Simulation summary

- K2NaPO4 [#82]: r2SCAN meta-GGA volume 15.4 Å3/atom
- 2H-TaTe2: r²SCAN+rVV10 volume 27.6 Å3/atom [lab value: TaTe2 (C2/m): volume = 26.32 Å³/atom (diffraction)]
- OsBr2Cl2 [#65]: r²SCAN+rVV10 volume 25.3 Å3/atom
- K7O2IBr2 [#139]: r²SCAN+rVV10 volume 29.9 Å3/atom
- Li2MgNiF6 [#146]: r²SCAN+U volume 10.0 Å3/atom
- Mg3In2Cl8 [#12]: r²SCAN+rVV10 volume 26.9 Å3/atom
- Ba20PtRu11O48 [Pm]: r2SCAN meta-GGA volume 16.0 Å3/atom
- Na2NiH6 [#225]: r2SCAN meta-GGA volume 9.7 Å3/atom